CuSiSb2 (P4/mmm), at 2 GPa by GGA-PBEsol -> density of states N(E) averaged over approximately EF ± 0.2 eV 0.491 states/eV per atom
ordered Hf0.75Zr0.25S2 (P-4m2), same cell size and shape as Hf3TiS8 by GGA-PBE -> effective mass of electrons 0.47 m_0
PbZrO3 (P4mm) by MACE-MPA-0 (machine-learned potential) -> volume per atom 15.2 A^3/atom [expt.: PbZrO3 (Pbam): volume = 14.25 Å³/atom (300 K, diffraction)]
ZrW3TiC5 (R3m), under an applied pressure of 12 GPa by SevenNet-l3i5 (machine-learned potential) -> volume per atom 10.5 A^3/atom
B20 CoSi (P213) by MACE-MPA-0+D3(BJ) (machine-learned potential) -> volume per atom 10.4 A^3/atom
beta-Si3N4 (P63/m), at 9 GPa by GGA-PBEsol -> a 7.556 Å, unit-cell edge length c 2.888 Å, ρ 3.263 g cm⁻³, mean NN distance 1.722 Å, shortest N nearest-neighbour distance 1.719 Å, d_max from N to its first coordination shell 1.728 Å [expt.: Si3N4 (β, P63/m) at ambient pressure: a = 7.608, c = 2.91 Å, density = 3.1 g/cm³ (ceramic, hot-pressed)]
ordered Sn0.25Ge0.75 (P6_3mc), -1.5% [0001] uniaxial strain by r²SCAN -> a 4.183 Å, unit-cell edge length c 13.49 Å, ρ 5.469 g cm⁻³, mean NN distance 2.493 Å, shortest Ge nearest-neighbour distance 2.430 Å, d_max from Ge to its first coordination shell 2.644 Å
In2AuBi (F-43m) by PET-OMat-S (machine-learned potential) -> enthalpy of formation 0.05 eV atom⁻¹
Ni2GeSi (P21/m), +1.2% biaxial strain in the (001) plane by GGA-PBEsol -> volume per atom 12.6 A^3/atom
Ca2MgPbGe2 (P-4m2), -1.2% biaxial strain parallel to (110) by GGA-PBE -> volume per atom 28.4 A^3/atom
Y3NiSi2 (Pnma) by GGA-PBE -> net magnetic moment μ 0.00 μB/atom
NaCu4Sb2 (R-3m) by GGA-PBE -> enthalpy of formation -0.09 eV atom⁻¹
Zr2TiSiO8 (Cmmm) by MACE-MPA-0 (machine-learned potential) -> lowest zone-center optical phonon frequency (negative if imaginary) -111.2 cm⁻¹
tetragonal BaTiO3 (P4mm), -1% uniaxial strain along [001] by vdW-DF-C09 -> strain energy per atom 0.562 meV per atom, uniaxial stress (+ tensile, − compressive) -1.311 GPa
MgBrI (P3m1), +0.8% [11-20] uniaxial strain by HSE06@PBE -> calculated VBM–CBM gap 4.16 eV
ScTe (P6_3/mmc), +2% [0001] uniaxial strain by r²SCAN -> strain energy per atom 1.709 meV per atom, uniaxial stress (+ tensile, − compressive) 1.130 GPa